Simulation summary

Na2In2GeS6 (Cc) by DFT-PBE => lattice parameter a 12.264 angstrom, b-axis lattice constant 8.059 angstrom, lattice parameter c 12.550 angstrom, angle β between lattice vectors a and c 108.51 deg [experimental value: a = 12.165, b = 7.821, c = 12.236 Å (single crystal, 293 K, single-crystal X-ray diffraction, on the paper's own axes)]
orthorhombic TlTaS3 (Pnma, no. 62) by r²SCAN+rVV10, corrected for spin-orbit coupling => computed E_g 0.56 eV [experimental value: optical gap 0.78 eV (at an unstated temperature)]
YGG (Y3Ga5O12) by DFT-PBEsol => mean atomic volume 11.6 Å^3/atom [experimental value: volume 11.55 Å³/atom (diffraction)]
CeRu4P12 (Im-3), on the r2SCAN structure by HISS => computed minimum direct band gap 0.29 eV [experimental value: band gap 0.08 eV (filled skutterudite, NMR)]
anglesite (PbSO4) by revTPSS => computed E_g 4.24 eV
orthorhombic Ba3Er2P4S16 (Pbcn, no. 60) by MS2 => lattice parameter a 19.228 angstrom, b-axis lattice constant 10.327 angstrom, lattice parameter c 12.652 angstrom [experimental value: a = 19.078, b = 10.241, c = 12.568 Å (293 K, diffraction, on the paper's own axes)]
K (Im-3m) by BEEF-vdW => bulk modulus K 4 GPa [experimental value: bulk modulus 3.2 GPa (bcc, 298 K)]
B1 NbC by HSE06+D3 => isotropic shear modulus 251 GPa, isotropic Young's modulus 610 GPa, Poisson's ratio (polycrystalline average) 0.213, elastic stiffness coefficient c11 816 GPa, elastic stiffness coefficient c12 123 GPa, elastic stiffness coefficient c13 123 GPa [experimental value: shear modulus 200 GPa (cubic, 293 K), Young's modulus 580 GPa, Poisson's ratio 0.22 (experiment of Brown et al. 1966), C11 620 GPa (rock salt, single crystal), C12 200 GPa (rock salt, single crystal)]
gillespite (BaFeSi4O10) by HSE06+D3 (remark: D3 may have made this false) => computed minimum direct band gap 4.40 eV
Pb3O4 (P42/mbc) by DFT-PBEsol => lattice parameter a 8.844 angstrom, lattice parameter c 6.679 angstrom [experimental value: a = 8.788, c = 6.551 Å]
hexagonal NbCo3 (P6_3mc, no. 186) by HSEsol => spin moment per Nb atom 0.50 Bohr magnetons, spin moment per Co atom 2.24 Bohr magnetons
tetragonal YVO4 (I4_1/amd, no. 141), r2SCAN-optimized structure by B3LYP => computed E_g 4.78 eV [experimental value: band gap 3.7 eV (phosphor host, Eu activated)]